When cubic Mo1 Si1 W1 [F-43m] is calculated with r²SCAN (remark: without LO-TO splitting), the top optical phonon is 263 cm⁻¹.

We ran r²SCAN on NiCuAl2 [P4/mmm] (remark: without LO-TO splitting) and found that its top optical phonon is 362 cm⁻¹.

We ran PBEsol on cubic Au1 Cu2 [Fd-3m] (remark: without LO-TO splitting) and found that its top optical phonon is 347 cm⁻¹.

When tetragonal Al2 As1 Ga1 P2 [I-4m2] is calculated with PBE (remark: without LO-TO splitting), the top optical phonon is 429 cm⁻¹.

When tetragonal Se4 Sr1 W1 [I4$_{1}$/a] is calculated with PBEsol (remark: without LO-TO splitting), the top optical phonon is 314 cm⁻¹.

When Mg3Sb2 [P-3m1] (-0.5% uniaxial strain along [11-20]) is calculated with r²SCAN (remark: without LO-TO splitting), the top optical phonon is 252 cm⁻¹.

We ran PBEsol on rhombohedral B6 P1 [R-3m] (+1.2% biaxial strain in the (0001) plane) (remark: without LO-TO splitting) and found that its top optical phonon is 1041 cm⁻¹.

When Ta2Mo3 [R-3m] is calculated with PBEsol (remark: without LO-TO splitting), the top optical phonon is 242 cm⁻¹.

When tetragonal ordered AlP$_{0.5}$As$_{0.5}$ [I-42d] is calculated with LDA (remark: without LO-TO splitting), the top optical phonon is 430 cm⁻¹.

We ran PBE on cubic Au1 In2 [Fm-3m] (remark: without LO-TO splitting) and found that its top optical phonon is 106 cm⁻¹.

We ran PBEsol on tetragonal As1 Nb1 [I4$_{1}$md] (at 2.5 GPa) (remark: without LO-TO splitting) and found that its top optical phonon is 280 cm⁻¹. When As1 Nb1 (non-centrosymmetric body-centred tetragonal (As1 Nb1 type), I41md) at ambient pressure is measured, the highest zone-centre phonon is 268.2 cm⁻¹ (single crystal, 300 K, polarized micro-Raman).

When hexagonal Ag1 In1 [P-6m2] is calculated with PBEsol (remark: without LO-TO splitting), the top optical phonon is 159 cm⁻¹.